Simulation summary

PBEsol predicts that ordered Sn0.3Ge0.4Si0.3 [Cm] (-3% biaxial strain parallel to (001)) has a density of states within about 0.2 eV of the Fermi level of 0.139 states/eV per atom, an energy relative to the unstrained cell of 17.02 meV/atom and a mean in-plane stress, positive in tension of -3.342 GPa.
PBEsol predicts that MnCoPdNi [Pmm2] (+2.25% biaxial strain in the (100) plane, other dimensions held) has a mean distance to the nearest neighbour of 2.501 Å, a shortest distance from Ni to its first shell of neighbours of 2.523 Å and a longest distance from Ni to its first shell of neighbours of 2.749 Å.
LDA gives Sb2Sr2CaZn2O8 [I4/mmm] a calculated band gap of 0.00 eV.
PBE gives an ultrathin sheet of PbGeS2Se2 (+0.8% in-plane biaxial strain) a density of states within about 0.2 eV of the Fermi level of 0.254 states/eV per atom, an energy relative to the unstrained cell of 1.115 meV/atom and a mean in-plane stress, positive in tension of 0.614 N/m.
GW (G0W0 from PBE) predicts that GeSi2 [P-3m1] (uniaxial [1-100] strain of +2.4%, laterally clamped) has a calculated smallest direct gap of 1.458 eV.
PBE gives BaFe2SnO6 [P4/mmm] (with the lattice vectors of PbFe2SnO6) (remark: doubtful) a density of states within about 0.2 eV of the Fermi level of 0.389 states/eV per atom.
PBEsol predicts that In4Al2P3N3 [Cm] has a formation energy of -0.21 eV per atom.
SevenNet-l3i5 (machine-learned potential) gives LuScTi2O7 [C2/c] a transverse speed of sound in a polycrystal of 3.083 km/s and an elastic Debye temperature of 429.1 K.
r²SCAN gives antifluorite dimagnesium silicide a volume of 21.2 Å³ per atom. As measured, it has a volume of 21.22 Å³/atom (diffraction).
PBE+D3(BJ) gives HfSnP2Br2 [Pm] a calculated band gap of 0.00 eV.
HSE06@PBE predicts that disodium sulfide [P6_3/mmc] (under an applied pressure of 2 GPa) has a calculated smallest direct gap of 2.849 eV.
LDA gives iron monosulfide [P4/nmm] (-0.8% biaxial strain parallel to (001)) a density of states within about 0.2 eV of the Fermi level of 0.555 states/eV per atom, a mean Fermi velocity of 3.066 10⁵ m/s, an energy relative to the unstrained cell of 1.406 meV/atom and a mean in-plane stress, positive in tension of -1.813 GPa.